Calculated properties

formula & symmetry & system & measured & method & remark & E$_{vac}$ − E$_F$ [eV] \\
\hline
TiSi & Cmmm & (010) surface, 4.1 Å film & - & LDA & - & 3.93 \\
tetragonal SrPtGe$_3$ (1 0 0) surface & I4mm & 9.0 Å thick film & - & PBEsol & - & 4.02 \\
hexagonal ordered TaAs$_{0.5}$P$_{0.5}$ (11$\bar{2}$0) surface & P$\bar{6}$m2 & 5.0 Å thick film & - & revPBE & - & 4.20 \\
Ni$_2$Cu$_3$ & - & (001)-oriented slab, ~13 Å thick ({110} of the parent cubic lattice) & - & PBE & - & 4.52 \\
orthorhombic TaNbAsP (0 1 0) surface & Imm2 & 8.5 Å thick film & - & PBE & - & 4.69 \\
rhombohedral Co$_2$Ni$_2$Cu (10$\bar{1}$1) surface & R$\bar{3}$m & 8.5 Å thick film & - & r2SCAN+rVV10 & - & 4.58 \\
face-centered cubic Sn (1 1 0) surface & - & 3.4 Å thick film & Sn (phase not stated): work function 4.42 eV (relatively uncertain value, contact potential difference) & PBE & - & 4.05 \\
trigonal CoAgAl (11$\bar{2}$0) surface & P3m1 & 7.0 Å thick film & - & PBEsol & - & 4.12 \\
hexagonal MoN (10$\bar{1}$0) surface & P6$_3$/mmc & 12.3 Å thick film & MoN (phase not stated): work function 5.33 eV (capacitor top electrode material) & PBEsol & - & 4.87 \\
tetragonal LaScSi (1 0 0) surface & I4/mmm & 6.5 Å thick film & - & PBE & - & 3.19 \\
tetragonal ThPt$_2$Si$_2$ (1 0 0) surface & P4/nmm & 6.4 Å thick film & - & r2SCAN+SOC & - & 4.18 \\
CaF2-type PtAl$_2$ (1 1 1) surface & - & 13.6 Å thick film & - & PBE & - & 4.24 \\
monoclinic CSi$_7$ (0 1 0) surface & Cm & 7.3 Å thick film & - & r2SCAN & - & 5.01 \\
B20 MnSi & P213 & (001) surface, 4.5 Å film & - & LDA & - & 4.47 \\
NbSTe & - & two-dimensional crystal & - & PBEsol & - & 5.08 \\
ZnAl2S4 & R3m & sheet, 2 layers & - & revPBE+D3(BJ) & doubtful & 2.82 \\
ZrTi4N5 & C2/m & (100) surface, 13.1 Å film & - & PBEsol & - & 3.82 \\
monoclinic MnPSe$_3$ & C2/m & two-dimensional crystal, 2-layer stack & - & LDA & - & 5.02 \\
PtSe2 & - & As substituting for Se in a sheet, 1 in 24 & - & PBEsol & doubtful & 5.42 \\
rhombohedral InSbTe$_3$ & R3m & two-dimensional crystal, 2-layer stack & - & PBE+D3(BJ) & doubtful & 4.49 \\
TaS$_2$ & - & two-dimensional crystal & - & r2SCAN & - & 5.19 \\
orthorhombic PbSiO$_4$ (1 0 0) surface & Pmn2$_1$ & 7.5 Å thick film & - & LDA & - & 6.73 \\
orthorhombic ordered Ga$_{0.2}$Al$_{0.8}$Sb (1 0 0) surface & Imm2 & 6.5 Å thick film & - & PBEsol & doubtful & 4.85 \\
HfNbSe4 & P2/m & sheet, 3 layers & - & PBE & - & 5.04 \\
MnCoF$_4$ & - & (100)-oriented slab, approximately 10 Å in thickness, {110}-oriented with respect to the parent tetragonal axes & - & PBEsol & not the ground state & 5.19 \\
FeCl2 & R-3m & sheet, 2 layers & - & PBEsol & - & 5.14 \\
orthorhombic TaTiSi$_4$ (1 1 0) surface & F222 & 8.3 Å thick film & - & PBE & - & 4.38 \\
WSeTe & - & Cl substituting for Se in a sheet, 1 in 12 & - & PBE & doubtful & 3.81 \\
Cu3Au-type TiPt$_3$ (1 1 1) surface & - & 9.0 Å thick film & work function 5.02 eV (single crystal, (111) face, ultraviolet photoelectron spectroscopy) & PBEsol & - & 5.35 \\
hexagonal NbCo$_3$ (0001) surface & P6$_3$/mmc & 8.3 Å thick film & - & PBE & - & 4.97 \\
Ni2In3 & - & (0001) film, about 11 Å thick, with Al for the outermost In & - & rVV10 & - & 4.46 \\
CrB-type NbB (0 0 1) surface & - & 4.7 Å thick film & NbB (Cmcm): work function 3.58 eV (extrapolated to 0 K from linear high-temperature dependence) & r2SCAN & - & 3.66 \\